With DFT (PBE), we obtain for Nd3Ni6Si2 (Im-3m) a formation energy of -0.54 eV/atom.
With SevenNet-l3i5+D3(BJ) (machine-learned potential), we obtain for WZ aluminum arsenide (biaxial ε_∥ = -3%, (10-10) plane) an E_strain of 16.30 meV atom⁻¹ and an average in-plane normal stress (+ tensile, − compressive) of -3.868 GPa.
With DFT (PBE), we obtain for WMoN2 (P3m1) (-1.5% biaxial strain in the (10-10) plane) a length of lattice vector c of 6.257 Å, a mass density of 10.88 g/cm³, a nearest-neighbor distance averaged over all atoms of 1.974 Å, a smallest first-neighbour distance of tungsten of 1.969 Å, a longest center-to-vertex distance in the W coordination polyhedron of 2.075 Å and an out-of-plane strain ε_⊥ for the (10-10) orientation of 2.193 %.
With DFT (PBE), we obtain for rhombohedral BaYbPBr (R3m) (uniaxially strained by -1.2% along [0001]) (remark: 4f levels left out) an E_strain of 0.563 meV atom⁻¹ and a uniaxial stress (+ tensile, − compressive) of -0.454 GPa.
With EAM (force field), we obtain for trigonal PtCuAl3 (P-3m1) (remark: doubtful: it relaxed to a cell whose proportions differ from the given one's by over 8%) a min. optical phonon freq. at Γ (imag. as negative) of 37.10 cm⁻¹.
With HSE06@PBE, we obtain for rhombohedral InAlO3 (R3c) (+2.25% (0001) biaxial strain, out-of-plane dimension fixed) a computed band gap of 3.73 eV.
With DFT (r2SCAN), we obtain for silicon-I a V/N of 20.2 Å³/atom. Experimentally, it has a volume of 20.02 Å³/atom (298 K, diffraction).
Calculations on tetragonal CoAgAl2 (P4/mmm) with DFT (PBE) yield a min. optical phonon freq. at Γ (imag. as negative) of 80.86 cm⁻¹.
Calculations on monoclinic GeSi2N4 (Pm) (biaxial ε_∥ = -2%, (100) plane) with RPBE yield a reciprocal of the direction-averaged inverse hole effective mass of 1.390 m0.
With DFT (PBEsol), we obtain for monoclinic TaNb2VO10 (Pm) (remark: doubtful) an average electron effective mass of 2.15 m0.
With DFT-LDA, we obtain for rhombohedral HfSi6C4Ge3 (R3m) a near-Fermi-level density of states (DOS, window half-width ≈ 0.4 eV) of 0.261 states/eV per atom.
Calculations on TaMoSe2Te2 (P-6m2) with DFT (r2SCAN) yield a near-Fermi-level density of states (DOS, window half-width ≈ 0.2 eV) of 0.545 states/eV per atom.
Calculations on monoclinic Zr2TiGeO8 (Cm) (under 5 GPa pressure) with DFT (r2SCAN) yield a lattice parameter a of 12.46 Å, a cell length b of 3.811 Å, a length of lattice vector c of 6.761 Å, a mass density of 4.657 g/cm³, a nearest-neighbor distance averaged over all atoms of 1.877 Å and a smallest first-neighbour distance of oxygen of 1.763 Å.
With DFT-LDA, we obtain for orthorhombic W2TiMoSe8 (Pmm2) a near-Fermi-level density of states (DOS, window half-width ≈ 0.4 eV) of 0.316 states/eV per atom.
With DFT (PBEsol), we obtain for R8 germanium (R-3) (biaxial ε_∥ = +3%, (0001) plane) a computed band gap of 0.00 eV.
With DFT (PBE), we obtain for rhombohedral VTaO4 (R-3m) a min. optical phonon freq. at Γ (imag. as negative) of -47.10 cm⁻¹.